Computed values

Within PBE+D3(BJ), hexagonal WSnS$_{4}$ (P$\bar{6}$m2) (-2.4% isotropic strain within the (0001) plane) is found to have a lattice constant a of 3.281 Å, a lattice constant c of 12.06 Å, a density of 6.361 g/cm³, a mean distance to the nearest neighbour of 2.477 Å, a shortest distance from S to its first shell of neighbours of 2.436 Å and a longest distance from S to its first shell of neighbours of 2.518 Å. trigonal Co$_{5}$PdNi$_{4}$ (P3m1) (-2.25% isotropic strain within the (0001) plane) was studied in DFT (PBEsol), where its lattice constant a equals 2.446 Å, its lattice constant c equals 20.39 Å, its density equals 9.990 g/cm³, its mean distance to the nearest neighbour equals 2.431 Å, its shortest distance from Ni to its first shell of neighbours equals 2.425 Å and its longest distance from Ni to its first shell of neighbours equals 2.660 Å. Within DFT (PBE), a sheet of SnPt$_{2}$SSe$_{5}$ is found to have a lattice constant a of 3.755 Å, a lattice constant b of 19.42 Å, a mean distance to the nearest neighbour of 2.513 Å, a height between the outermost atoms of 3.034 Å, a shortest distance from S to its first shell of neighbours of 2.408 Å and a longest distance from S to its first shell of neighbours of 2.446 Å. Experiment gives In2Ge2O7 (C2/m) a = 6.647, b = 8.773, c = 4.918 Å (300 K, X-ray diffraction, on the paper's own axes). thortveitite-type indium germanate (C2/m) (+1.2% isotropic strain within the (010) plane) was studied in DFT (PBE), where its lattice constant a equals 6.846 Å, its lattice constant b equals 8.841 Å, its lattice constant c equals 5.069 Å, its density equals 5.398 g/cm³, its mean distance to the nearest neighbour equals 1.841 Å and its shortest distance from Ge to its first shell of neighbours equals 1.749 Å.